cuprous mercuric iodide (P-42m) by HSE06+D3 → computed least direct gap 1.57 eV, density 6.32 g/cm³, energy above competing phases 6 meV/atom; vs measured: Cu2HgI4 (I-42m): band gap 1.96 eV (film, optical measurement); Cu2HgI4 (α, F-43m): density 6.116 g/cm³
4H polytype of SiC containing 10^18.1 Al atoms/cm³ and 10^19.8 Ge atoms/cm³ as dopants after growth at 1525 °C in a 10^0 bar hydrogen ambient with anion share 1 by VASP (PBEsol with hybrid band edges) (remark: hydrogen from H2 or its compound with the anion, whichever gives it the lower chemical potential) → log10 of the holes per cm³ 16.04, log10 of the compensating charge per cm³ 14.05, supersaturation -0.107 eV
W strained −1% glide by PBE in a virtual crystal (remark: counted from the easy core) → energy of the hard core 138 meV per b
S8Ti6Tl (P-3), (11-20) facet by RPBE → adsorption energy of H by RPBE -0.50 eV